First-principles data

HSE06 gives rhombohedral Cd4S6SeZn3 [R3m, No. 160] (P = 1 GPa) a ΔV/V0 of -1.548 %. MACE-MPA-0 (machine-learned potential) gives hexagonal CuEu2P2Pd [P-6m2, No. 187] a C44 of 32.81 GPa, a polycrystalline Poisson's ratio ν (Hill average) of 0.285, an aggregate compressional wave velocity VP of 4.082 km s⁻¹, a transverse wave speed cT in a polycrystalline solid of 2.239 km s⁻¹ and a θD from the mean sound velocity of 272.2 K. PBEsol gives ScInN2 [P-4m2] (+1.5% uniaxial strain along [001]) a strain energy of 0.699 meV/atom and a uniaxial tensile stress (negative in compression) of 1.106 GPa. rMS-RPBEl gives orthorhombic copper(II) metasilicate (CuSiO3) [Pmma, No. 51] (under uniaxial strain of +3% in the [010] direction, other dimensions fixed) (remark: not the ground state) a net spin moment of 0.20 μB per atom. MACE-MPA-0 (machine-learned potential) gives Nb4Mo3Ni [Pmmm] a Hill shear modulus of 70.23 GPa, an E_Hill of 190.6 GPa, a polycrystalline Poisson's ratio ν (Hill average) of 0.357, an aggregate compressional wave velocity VP of 5.902 km s⁻¹, a transverse wave speed cT in a polycrystalline solid of 2.783 km s⁻¹ and a θD from the mean sound velocity of 366.7 K. PBEsol predicts that monoclinic ordered Cs1.5Rb0.5AuP [Pm, No. 6] has an electron effective mass of 0.38 mₑ. PBEsol predicts that SiO2 [P6322] (+2.4% uniaxial strain along [0001]) (remark: without LO-TO splitting) has a maximum zone-center phonon frequency (no LO-TO splitting) of 1187 cm⁻¹. Measurements on unstrained SiO2 (P42/mnm) find a highest zone-centre phonon of 966.2 cm⁻¹ (Raman). r2SCAN gives monoclinic Bi2O6S [C2/c, No. 15] a mean atomic volume of 13.1 Å3/atom. r2SCAN gives tetragonal Au3MgTi2 [P4/mmm, No. 123] a lowest zone-center optical phonon frequency (negative if imaginary) of 57.29 cm⁻¹. LDA predicts that TiRhAl5 [P4/mmm] has a mean atomic volume of 15.5 Å3/atom. HSE06 predicts that tetragonal CIn2O [P-4m2, No. 115] (remark: doubtful) has a calculated smallest valence-to-conduction band gap at the same k-point of 0.537 eV. HSE06 gives hexagonal ordered Ba0.5Sr0.5ZrO3 [P-6m2, No. 187] a formation energy of -3.33 eV atom⁻¹. LDA gives rhombohedral cesium hexafluorobromate(V) (CsBrF6) [R-3m, No. 166] (+0.75% (11-20) biaxial strain) a mean atomic volume of 16.2 Å3/atom. Experimentally, unstrained CsBrF6 (R-3) has a volume of 17.48 Å³/atom (diffraction). PBEsol gives In3As2N [I-4m2] (remark: without LO-TO splitting) a maximum zone-center phonon frequency (no LO-TO splitting) of 381 cm⁻¹. SCAN gives CuGaS2 [R-3m] a calculated band gap Eg of 0.88 eV. As measured, CuGaS2 (phase not stated) has a band gap of 2.4 eV (direct). PBEsol gives cubic Al2Mg6N [Fm-3m, No. 225] (remark: without LO-TO splitting) a maximum zone-center phonon frequency (no LO-TO splitting) of 459 cm⁻¹. LDA predicts that trigonal CGeSi10 [P3m1, No. 156] has a Hill shear modulus of 63.27 GPa, an E_Hill of 157.0 GPa, a C11 of 179.8 GPa, a C12 of 63.04 GPa, a C13 of 47.95 GPa and a C33 of 232.5 GPa. rVV10 gives hexagonal PbSSeZn [P63mc, No. 186] an incompressibility of 40 GPa. HSE06 predicts that monoclinic ordered V5In0.5Ga0.5 [C2/m, No. 12] has a calculated band gap Eg of 0.00 eV. PBEsol on HSE06 bands+SOC predicts that trigonal PtS4Sn [P-3m1, No. 164] (P = 1 GPa) (remark: doubtful) has a p-type carrier mobility at 300 K (orientational average) of 21.11 cm²/(V s), a μh (⊥ c, 300 K) of 15.71 cm²/(V s) and a μh,c (300 K) of 31.89 cm²/(V s). LDA predicts that monoclinic AuBrClINa4 [P2/m, No. 10] (uniaxially strained by -1.6% along [001]) has a calculated smallest valence-to-conduction band gap at the same k-point of 2.359 eV. LDA (VWN) predicts that cubic red copper oxide (Cu2O) [Pn-3m, No. 224] (+3% (111) biaxial strain) has a calculated smallest valence-to-conduction band gap at the same k-point of 0.479 eV. In experiments on unstrained Cu2O (Pn-3m), the band gap is 2.1 eV (direct). WC predicts that trigonal CHf2Zr2 [P-3m1, No. 164] has a density of states N(E) averaged over approximately EF ± 0.2 eV of 0.704 states/eV per atom. r2SCAN predicts that Cu2ZnTiS2Se2 [Fmm2] has a crystal density of 4.727 g/cm³, an average nearest-neighbour interatomic distance of 2.320 Å, a cell length a of 7.745 Å, a lattice constant b of 7.768 Å, a c-axis length of 10.80 Å and an average Ti-site bond length (4 nearest neighbors) of 2.359 Å. HSE12 gives LaPdAl4Ge2 [R-3m] a mean atomic volume of 20.4 Å3/atom. r2SCAN predicts that trigonal Pb3SSe2 [P-3m1, No. 164] has a C33 of 78.70 GPa, a C44 of 45.31 GPa, a polycrystalline Poisson's ratio ν (Hill average) of 0.263, an aggregate compressional wave velocity VP of 3.454 km s⁻¹, a transverse wave speed cT in a polycrystalline solid of 1.960 km s⁻¹ and a θD from the mean sound velocity of 212.4 K. PET-OMAD-S (machine-learned potential) gives Ca5Cu [P4/mmm] a mean atomic volume of 33.7 Å3/atom. r²SCAN-L gives tetragonal ordered In0.5Al0.5Si [P4/mmm, No. 123] a formation energy of 0.42 eV atom⁻¹. MACE-MPA-0 (machine-learned potential) gives tetragonal CaPd2Ti [P4/mmm, No. 123] a formation energy of -0.60 eV atom⁻¹. PET-OMat-S (machine-learned potential) gives monoclinic Bi2GeIn2 [C2/m, No. 12] (at the lattice parameters of In2SnBi2) (remark: without LO-TO splitting) a maximum zone-center phonon frequency (no LO-TO splitting) of 107 cm⁻¹. PBEsol gives BaAl2O4 [P6322] a formation energy of -3.08 eV atom⁻¹. In the lab, BaAl2O4 (P63) shows a formation enthalpy of -2327.6 kJ/mol, or -3.4462 eV/atom (298 K). r2SCAN gives FrGaS2 [C2/c] a directionally averaged hole effective mass (harmonic mean) of 2.432 mₑ.